DFT results

AcAu2 (space group I41/amd) | r²SCAN | mean atomic volume: 27.0 Å^3/atom
BaVS3 (space group Cmmm) | GGA-PBE | mean atomic volume: 21.7 Å^3/atom; vs lab value: BaVS3 (P63/mmc): volume 21.97 Å³/atom (diffraction)
caesium hexafluorozirconate (space group P-3m1) | GGA-PBE | mean atomic volume: 21.1 Å^3/atom; vs lab value: volume 19.81 Å³/atom (diffraction)
PbFCl-type calcium fluoride bromide | HSE06 | mean atomic volume: 22.1 Å^3/atom
NaMoReO6 (space group F-43m) | GGA-PBE | mean atomic volume: 12.6 Å^3/atom
SF2 (space group C2) | r2SCAN+D4 | mean atomic volume: 18.2 Å^3/atom
TlCrVCl₆ (thallium chromium vanadium chloride) (space group C2/m) | r2SCAN+U | mean atomic volume: 27.1 Å^3/atom
CsIrO₄ (cesium iridium oxide) (space group Pnma) | r²SCAN | mean atomic volume: 20.1 Å^3/atom
Rb₂LiTc₂O₈ (rubidium lithium technetium oxide) (space group C2) | r²SCAN | mean atomic volume: 17.3 Å^3/atom
LiSnAs (lithium tin arsenide) (space group P6₃mc) | r²SCAN | mean atomic volume: 23.7 Å^3/atom
intermetallic Th₅Sn₃ (space group P6₃/mcm) | r²SCAN | mean atomic volume: 31.3 Å^3/atom; vs lab value: volume 30.53 Å³/atom (diffraction)
LuThO₂N (space group P3m1) | HSE06 | mean atomic volume: 14.5 Å^3/atom
strontium gallium sulfide (space group Cccm) | r2SCAN+rVV10 | mean atomic volume: 23.4 Å^3/atom
UNi2B2 (space group Pmma) | r²SCAN | mean atomic volume: 11.4 Å^3/atom
NaMnSb (space group P4/nmm) | HSE06 | mean atomic volume: 25.6 Å^3/atom
Mg₂RhB₂ (magnesium rhodium boride) (space group Cmmm) | r²SCAN | mean atomic volume: 11.8 Å^3/atom
BaSrPdH₄ (barium strontium palladium hydride) (space group Pnma) | r²SCAN | mean atomic volume: 15.6 Å^3/atom
Lu₂O₂(CN₂) (space group P-3m1) | r²SCAN | mean atomic volume: 13.1 Å^3/atom
NiTcI₆ (nickel technetium iodide) (space group P4₂/m) | r2SCAN+rVV10 | mean atomic volume: 35.9 Å^3/atom
Cs₂IO₄(O₂) (space group Cmmm) | r²SCAN | mean atomic volume: 18.5 Å^3/atom
intermetallic SrPtIn₄ (space group Cmcm) | r²SCAN | mean atomic volume: 24.6 Å^3/atom
Li₂FeO₃ (lithium iron oxide) (space group Fddd) | r2SCAN+U | mean atomic volume: 8.6 Å^3/atom
tetragonal lanthanum oxide fluoride | r²SCAN | mean atomic volume: 15.9 Å^3/atom; vs lab value: volume 16.32 Å³/atom (diffraction)
LiYSn (space group P63mc) | r²SCAN | mean atomic volume: 23.3 Å^3/atom
Tl2PdI2Br4 (space group I4/mmm) | r2SCAN+rVV10 | mean atomic volume: 31.8 Å^3/atom
lithium manganese(III,IV) oxide (space group P2/m) | r2SCAN+U | mean atomic volume: 10.8 Å^3/atom; vs lab value: LiMn2O4 (Fd-3m): volume 9.98 Å³/atom (diffraction)
SbAsTe₃ (space group P1) | HSE06+D3 | mean atomic volume: 29.9 Å^3/atom
tetragonal phosphorus(V) chloride | r2SCAN+D4 | mean atomic volume: 26.3 Å^3/atom
elemental magnesium (space group Pm-3n) | r²SCAN | mean atomic volume: 23.1 Å^3/atom; vs lab value: Mg (P63/mmc): volume 23.79 Å³/atom (diffraction)
Ra2BaPoO6 (space group Fm-3m) | GGA-PBEsol | mean atomic volume: 18.4 Å^3/atom
La₂LuCl₉ (lanthanum lutetium chloride) (space group Cmcm) | HSE06 | mean atomic volume: 28.7 Å^3/atom
InTaN₂ (indium tantalum nitride) (space group I-42d) | r²SCAN | mean atomic volume: 18.6 Å^3/atom